## SnSb2Te4 [I-4m2, No. 119]
r2SCAN results
volume: 33.7 Å³ per atom
measured: SnSb2Te4 (R-3m): volume 31.94 Å³/atom (diffraction)